Computed values

With AM05, we obtain for Zn4Cu (space group I4/mmm) (with the lattice vectors of Pt4Cu) an electronic DOS in a window of about ±0.2 eV centered on the Fermi energy of 0.292 states/eV per atom.
Calculations on MgLaAg2Zn2 (space group P-3m1) with rev-vdW-DF2 yield an electronic DOS in a window of about ±0.2 eV centered on the Fermi energy of 0.676 states/eV per atom.
Calculations on CsCl-type PdCu with PBEsol+SOC yield an electronic DOS in a window of about ±0.2 eV centered on the Fermi energy of 1.007 states/eV per atom.
With DFT (PBEsol), we obtain for Y2Mn2CoRuGe4 (space group C222) an electronic DOS in a window of about ±0.2 eV centered on the Fermi energy of 0.625 states/eV per atom, a degree of spin polarisation around EF of -8.20 %, a G_Hill of 64.91 GPa, a modulus of elasticity (Hill average) of 167.4 GPa, a max. atomic spin moment ms of 2.589 Bohr magnetons and a VRH Poisson's ratio of 0.289.
Calculations on body-centered tetragonal indium metal with r2SCAN meta-GGA yield an electronic DOS in a window of about ±0.2 eV centered on the Fermi energy of 0.408 states/eV per atom, an average Fermi velocity of 16.48 10⁵ m/s, a direction-averaged Drude plasma frequency of 10.64 eV, an intraband plasma frequency ωp (E ∥ ab) of 10.59 eV, a c-axis unscreened plasma energy of 10.75 eV and an orientation-averaged ρλ product of 7.367 10⁻¹⁶ Ω m². In experiments on it, the plasma energy is 10.9 eV (unrestricted Drude plus two-Lorentz fit).
With DFT-LDA, we obtain for white tin (elemental tin) (+1% [001] uniaxial strain, lateral dimensions fixed) an electronic DOS in a window of about ±0.2 eV centered on the Fermi energy of 0.494 states/eV per atom, an average Fermi velocity of 12.21 10⁵ m/s, a strain-induced change in total energy of 0.690 meV/atom and an applied uniaxial stress (σ > 0 for tension) of 0.974 GPa.
With HSE12s, we obtain for D019 MoRh3 an electronic DOS in a window of about ±0.2 eV centered on the Fermi energy of 0.626 states/eV per atom.
Calculations on TaNb3C2N2 (space group P3m1) with r2SCAN meta-GGA yield an electronic DOS in a window of about ±0.2 eV centered on the Fermi energy of 0.493 states/eV per atom.
Calculations on Ti6Al2C (space group P-62m) (with the lattice vectors of Ti6Ga2C) with HSE12s yield an electronic DOS in a window of about ±0.2 eV centered on the Fermi energy of 0.430 states/eV per atom.
Calculations on Cu3Ag (space group P-6m2) with HSE06 hybrid DFT yield an electronic DOS in a window of about ±0.2 eV centered on the Fermi energy of 0.240 states/eV per atom, an average Fermi velocity of 12.90 10⁵ m/s, a G_Hill of 36.13 GPa, a modulus of elasticity (Hill average) of 97.74 GPa, an elastic stiffness constant C11 of 169.4 GPa and an elastic stiffness constant C12 of 97.82 GPa.
Calculations on Zr4AgCu (space group P4/mmm) with DFT-LDA yield an electronic DOS in a window of about ±0.2 eV centered on the Fermi energy of 0.701 states/eV per atom.
With r2SCAN+SOC, we obtain for LuScZnIn (space group I4/mmm) (+3% equibiaxial strain in (110), other strain components zero) an electronic DOS in a window of about ±0.2 eV centered on the Fermi energy of 0.659 states/eV per atom, a strain-induced change in total energy of 17.90 meV/atom and an average of the two in-plane principal stresses (tension taken as positive) of 4.183 GPa.
With r2SCAN meta-GGA, we obtain for Ge3Sn6C (space group R3m) (at 1.5 GPa) an electronic DOS in a window of about ±0.2 eV centered on the Fermi energy of 0.133 states/eV per atom.
With rVV10, we obtain for Zr3S2SeTe3 (space group Cm) (at 6 GPa) an electronic DOS in a window of about ±0.2 eV centered on the Fermi energy of 0.578 states/eV per atom.
Calculations on NbReS3Se (space group P3m1) with r2SCAN+D3(BJ) yield an electronic DOS in a window of about ±0.2 eV centered on the Fermi energy of 0.577 states/eV per atom, a degree of spin polarisation around EF of 0.67 %, a G_Hill of 25.60 GPa, a modulus of elasticity (Hill average) of 66.15 GPa, an elastic stiffness constant C11 of 139.3 GPa and an elastic stiffness constant C12 of 85.30 GPa.
Calculations on Nb3Mo5 (space group P-4m2) with HSE06 hybrid DFT yield an electronic DOS in a window of about ±0.2 eV centered on the Fermi energy of 0.441 states/eV per atom.
Calculations on Rh2ZnIn (space group P4/mmm) (+2% biaxial strain in the (110) plane, other dimensions held) with SCAN yield an electronic DOS in a window of about ±0.2 eV centered on the Fermi energy of 0.326 states/eV per atom and an average Fermi velocity of 6.290 10⁵ m/s.
With rVV10, we obtain for Sc2SnP (space group Cmcm) an electronic DOS in a window of about ±0.2 eV centered on the Fermi energy of 0.417 states/eV per atom.
With revTPSS, we obtain for hcp elemental iron (space group P6_3/mmc) an electronic DOS in a window of about ±0.2 eV centered on the Fermi energy of 1.190 states/eV per atom and an average Fermi velocity of 3.761 10⁵ m/s.
Calculations on Sr2Au (space group I4/mmm) with r2SCAN+SOC (remark: doubtful) yield an electronic DOS in a window of about ±0.2 eV centered on the Fermi energy of 0.859 states/eV per atom.
With DFT (PBEsol), we obtain for Ag4SrAs2 (space group R-3m) an electronic DOS in a window of about ±0.2 eV centered on the Fermi energy of 0.125 states/eV per atom.
Calculations on W6SiAs (space group Pm-3) (with the lattice vectors of V6SiAs) with DFT (PBEsol) yield an electronic DOS in a window of about ±0.2 eV centered on the Fermi energy of 0.402 states/eV per atom.
Calculations on Ti3S3Se2Te (space group P3m1) with GFN1-xTB (tight binding) (remark: doubtful: it relaxed to a cell whose proportions differ from the given one's by over 8%) yield an electronic DOS in a window of about ±0.2 eV centered on the Fermi energy of 1.119 states/eV per atom.
With GFN1-xTB (tight binding), we obtain for Ge3C (space group P3m1) (-2.4% equibiaxial strain in (10-10), other strain components zero) an electronic DOS in a window of about ±0.2 eV centered on the Fermi energy of 0.130 states/eV per atom, a strain-induced change in total energy of 16.00 meV/atom and an average of the two in-plane principal stresses (tension taken as positive) of -6.086 GPa.